Calculated properties

With LDA, we obtain for In$_2$PAs (space group P$\bar{4}$m2, No. 115) (+1.6% biaxial strain in the (110) plane, other dimensions held) a lowest optical-branch frequency at the BZ center (negative for an imaginary mode) of 59.85 1/cm.

Calculations on IrRhCo$_8$ (space group P3m1, No. 156) (+1.5% biaxial strain in the (0001) plane) with PBE yield a calculated E$_{gap}$ of 0.00 eV.

With GFN1-xTB (tight binding), we obtain for SnSi$_3$C$_4$ (space group Amm2, No. 38) (+1.5% uniaxial strain along [001]) a mean atomic volume of 11.7 A^3/atom.

Calculations on HfMoN$_2$ (space group P$\bar{6}$m2, No. 187) with AM05 (remark: doubtful) yield an average Fermi velocity of 2.772 10⁵ m/s.

With PBE, we obtain for hcp Co (space group P63/mmc) (+1.6% biaxial strain in the (0001) plane, other dimensions held) a lowest optical-branch frequency at the BZ center (negative for an imaginary mode) of 144.7 1/cm.

Calculations on Li$_2$AgPb (space group F$\bar{4}$3m, No. 216) with PBE yield a density of states within about 0.2 eV of the Fermi energy of 0.276 states/eV per atom, an average Fermi velocity of 9.842 10⁵ m/s, a Drude ħω_p (rms average over x, y and z) of 6.145 eV and a direction-averaged ρλ of 13.20 10⁻¹⁶ Ω m².

Experiment gives Ge (Fd-3m) a transverse speed of sound of 3.26 km/s and a Debye temperature of 360 K (approximate value). Experiment gives Ge (cubic, Fd-3m) a longitudinal speed of sound of 5.295 km/s (0 K). With PBEsol, we obtain for Ge (space group Ia-3) a speed of sound (longitudinal, polycrystalline) of 4.560 km/s, an aggregate shear-wave velocity V$_S$ of 2.665 km/s and a θ$_D$ from the mean sound velocity of 319.6 K.

Calculations on Sn$_5$S$_2$Se$_3$ (space group R$\bar{3}$m, No. 166) (-2% uniaxial strain along [100]) with PBE yield an energy relative to the unstrained structure of 1.949 meV atom⁻¹ and a uniaxial stress σ (positive in tension) of -1.155 GPa.

Calculations on NaLuVO$_4$ (space group I4mm, No. 107) with r²SCAN yield a net magnetic moment μ of 0.14 μB/atom.

With PBEsol, we obtain for rhombohedral double perovskite Ba$_2$BiTaO$_6$ a formation energy from the elements of -2.66 eV/atom.

Calculations on Ge$_2$SbGaTe$_5$ (space group P3m1, No. 156) (+1.6% biaxial strain in the (0001) plane, other dimensions held) with rev-vdW-DF2 yield a mean NN distance of 2.950 angstrom, a shortest Ge–neighbor distance in the first coordination shell of 2.955 angstrom and a maximum first-shell Ge–neighbour separation r$_{max}$ of 3.034 angstrom.

Experimentally, unstrained MgO (Fm-3m) has a band gap of 7.8 eV (direct). Calculations on wurtzite magnesia (+1.8% shear strain between [1-100] and [0001]) with HSEsol yield a calculated E$_{gap}$ of 4.89 eV.

Calculations on CaMg$_2$Bi$_2$ (space group P$\bar{3}$m1, No. 164) with PET-OMAD-S (machine-learned potential) (remark: without LO-TO splitting) yield a maximum zone-center phonon frequency (no LO-TO splitting) of 231 1/cm.

Calculations on WMoO$_6$ (space group P4/nmm, No. 129) with MACE-MPA-0 (machine-learned potential) yield a mean atomic volume of 14.6 A^3/atom.

With PET-OMat-S+D3(BJ) (machine-learned potential), we obtain for InYAlN3 (space group P21) (remark: without LO-TO splitting) a maximum zone-center phonon frequency (no LO-TO splitting) of 705 1/cm.

With SevenNet-l3i5 (machine-learned potential), we obtain for hafnium titanate (HfTiO$_4$) (space group Pc, No. 7) a mean atomic volume of 11.0 A^3/atom.

With PBEsol, we obtain for GeGa$_4$Te$_7$ (space group P$\bar{3}$m1, No. 164) (remark: doubtful: it includes the strain energy of another functional's geometry) a formation energy from the elements of -0.17 eV/atom.

With SevenNet-l3i5 (machine-learned potential), we obtain for ScInSi2O7 (space group C2) (+1.5% shear strain between [010] and [001]) an energy relative to the unstrained structure of 0.709 meV atom⁻¹ and a shear stress of 1.248 GPa.

Calculations on GeSi$_6$C$_7$ (space group R3m, No. 160) (on the lattice of SnSi6C7) with PBE yield a calculated E$_{gap}$ of 1.79 eV.

Calculations on W$_2$Mo$_2$Ge$_3$Si$_5$ (space group Pm, No. 6) (+3% uniaxial strain along [010], other dimensions held) with MACE-MPA-0 (machine-learned potential) yield an energy relative to the unstrained structure of 18.28 meV atom⁻¹ and a uniaxial stress σ (positive in tension) of 13.14 GPa.

With PBE, we obtain for HfTiNb2N4 (space group P2/m) (+1% uniaxial strain along [001]) a density of states within about 0.2 eV of the Fermi energy of 0.397 states/eV per atom.

With PBEsol, we obtain for PZT 50/50 (Pb$_2$ZrTiO$_6$) (space group P4/mmm, No. 123) a m$_e$* of 0.26 m0.

With LAK, we obtain for InAl$_3$O$_6$ (space group R3, No. 146) a calculated E$_{gap}$ of 4.77 eV.

Calculations on W2Ti2SeSTe6 (space group Pm) with rev-vdW-DF2 yield a density of states within about 0.4 eV of the Fermi energy of 0.461 states/eV per atom.

Calculations on Y$_3$AlO$_6$ (space group R3, No. 146) with PET-MAD-S 1.6 (machine-learned potential) yield a mean atomic volume of 12.7 A^3/atom.

Calculations on GeSi$_5$C$_6$ (space group P31m, No. 157) with GW (G0W0 from PBE) yield a calculated E$_{gap}$ of 3.17 eV.

With PBEsol, we obtain for an atomically thin sheet of Bi$_2$SeTe$_2$ a mean NN distance of 3.001 angstrom, a thickness d from the bottommost to the topmost atom of 7.368 angstrom, a unit-cell parameter a of 4.267 angstrom and a Bi-site bond length averaged over the 6 nearest neighbours of 3.083 angstrom.

Calculations on NiCu3 (space group R-3m) (+1% biaxial strain in the (0001) plane, other dimensions held) with CHGNet 0.3.0 (machine-learned potential) yield an energy relative to the unstrained structure of 2.764 meV atom⁻¹ and a mean in-plane stress σ$_∥$ (positive = tensile) of 3.709 GPa.

Calculations on lithium hexafluorophosphate (LiPF$_6$) (space group R$\bar{3}$, No. 148) with LDA yield a mean atomic volume of 9.9 A^3/atom.

Experimentally, GaSe (P63/mmc) has a volume of 24.24 Å³/atom (diffraction). Calculations on gallium(II) selenide (GaSe) (space group F$\bar{4}$3m, No. 216) with PBE+D3(BJ) yield a mean atomic volume of 28.4 A^3/atom.

With PBEsol, we obtain for CoNi$_3$Si$_8$ (space group Cmmm, No. 65) (-0.5% biaxial strain in the (001) plane) a mean atomic volume of 12.7 A^3/atom.

With PBE+D3(BJ), we obtain for HfZrBr$_3$Cl$_3$ (space group P31m, No. 157) (at 0.5 GPa) a unit-cell parameter a of 6.493 angstrom, a c-axis lattice parameter of 6.050 angstrom, a volumetric mass density of 4.629 g/cm3, a mean NN distance of 2.572 angstrom, a shortest Hf–neighbor distance in the first coordination shell of 2.512 angstrom and a maximum first-shell Hf–neighbour separation r$_{max}$ of 3.064 angstrom.